Simulation summary

Within r²SCAN+rVV10, Si substituting for Al (4-fold site) in BaAl$_{4}$ (space group No. 139) (doped with 3.12% silicon) is found to have a N(E) within ~0.4 eV of E$_{F}$ of 0.259 states/eV per atom. Experiment gives GeSe (orthorhombic (GeS-type, Pnma)) an ionisation energy of 5.47 eV (photoemission). A nanosheet of alpha-GeSe (1-layer) was studied in HSE06@PBE, where its IP equals 4.70 eV. MnFePtCo (110) (space group No. 99) (4.1 Å thick film) was studied in r²SCAN, where its N(E) within ~0.2 eV of E$_{F}$ equals 0.518 states/eV per atom, its spin polarization P close to the Fermi level equals -25.37 % and its largest local magnetic moment (spin contribution) equals 4.026 μ_B. NiP (001) (space group No. 61) (8.9 Å thick film) was studied in MACE-MPA-0 (machine-learned potential), where its surface energy per unit area equals 1.25 J m-2. A neutral N vacancy in Ge3N4 (space group I-43d) (28-atom cell) was studied in GGA-PBE, where its mean outward relaxation of the nearest neighbours around the defect equals -0.089 Å and its maximum host-atom displacement equals 0.137 Å. Within r²SCAN, MnAs (001) (space group No. 62) (11.9 Å thick film) is found to have a net spin moment of 1.35 Bohr magnetons per atom. Within PET-OMat-S (machine-learned potential), PdNiAg2 (space group Pmmm) is found to have a bulk modulus of 127 GPa. Within GGA-PBE, O substituting for N (next to 3 Hf and 3 Zr) in Hf$_{2}$Zr$_{2}$N$_{3}$ (space group No. 160) (-0.8% biaxial strain in the (0001) plane (indexed on the ordered cell), 1 in 12) is found to have a ΔE$_{sub}$ of -1.50 eV. Within PBE+D4, the neutral H interstitial in rock-salt BaSe (32-atom supercell) is found to have a total magnetic moment per cell of 1 μ_B and a largest local magnetic moment (spin contribution) of 0.437 μ_B. Within PET-OMat-S (machine-learned potential), InAu$_{2}$BiSb$_{2}$ (space group No. 160) is found to have a softest optical mode frequency at q = 0 (negative if unstable) of 23.43 cm-1. Within HSE06@PBE, AlCl3 (space group C2/m) is found to have a computed smallest direct gap of 6.719 eV. BeCd$_{4}$Se$_{2}$Te$_{3}$ (010) (space group No. 8) (6.5 Å thick film) was studied in LAK, where its computed smallest direct gap equals 2.094 eV. InAlSe$_{3}$ (11-20) (space group No. 161) (6.6 Å thick film) was studied in HSE06@PBE, where its IP equals 6.21 eV. In the lab, Ga0.25Al0.75As (alloy, F-43m) shows a band gap of 2.0 eV (300 K, indirect, Schottky barrier photoresponse). Al$_{3}$GaAs$_{4}$ (space group No. 215) was studied in PBEsol+D3, where its computed largest eigenvalue gap in the neighborhood of the Fermi level equals 1.079 eV and its computed E$_{LUMO}$ − E$_{HOMO}$ equals 1.079 eV. Ag substituting for Ca (4-fold site) in Ca$_{2}$Sn (space group No. 62) (1/16 substitution) was studied in GGA-PBEsol (remark: doubtful: it includes the strain energy of another functional's geometry), where its ΔE$_{sub}$ equals 0.90 eV. Substitutional Cs in Sr (space group No. 229) (doped with 12.5% cesium) was studied in GGA-PBEsol (remark: doubtful: the average over energy may be far from the value at the Fermi level itself, and can even change the other way), where its N(E) within ~0.4 eV of E$_{F}$ equals 1.303 states/eV per atom. Within vdW-DF2, a neutral Ti-on-Al antisite defect in Ti$_{2}$CuAl (space group No. 65) (32-atom simulation cell, with respect to the elemental phases) (remark: doubtful: it includes the strain energy of another functional's geometry) is found to have a formation energy of 1.19 eV. The (11-20) surface of ZnHg2S2Se (space group P3m1) (4.2 Å film) was studied in GGA-PBE, where its IP equals 5.76 eV. Te substituting for Se in Ti$_{2}$SeS (space group No. 44) (doped with 12.5% tellurium) was studied in r²SCAN, where its N(E) within ~0.4 eV of E$_{F}$ equals 0.310 states/eV per atom. As measured, undoped CrOCl (Pmmn) has a band gap of 3.2 eV. The neutral O self-interstitial in CrOCl (space group No. 59) (24-atom supercell) was studied in r²SCAN, where its computed largest eigenvalue gap in the neighborhood of the Fermi level equals 1.536 eV and its computed E$_{LUMO}$ − E$_{HOMO}$ equals 1.536 eV. Within HSE06@PBE, Al$_{2}$CS (11-20) (space group No. 160) (8.7 Å thick film) is found to have a computed bandgap energy of 1.40 eV. Cl substituting for O (site 1 of 5) in K$_{2}$TaNbO$_{6}$ (space group No. 5) (1/18 substitution) was studied in GGA-PBEsol (remark: doubtful: the cells may differ in a second way, such as a distortion that only some of them made, so their differences needn't come from the stated change), where its ΔE$_{sub}$ equals 2.62 eV. Within GGA-PBE, the (100) surface of MnP-type CrP (space group Pnma) (8.0 Å film) (remark: doubtful) is found to have a WF of 4.91 eV. Within GGA-PBE, Sr$_{2}$HfGeO$_{6}$ (space group No. 225) is found to have a ΔE$_{f}$ of -2.78 eV atom⁻¹.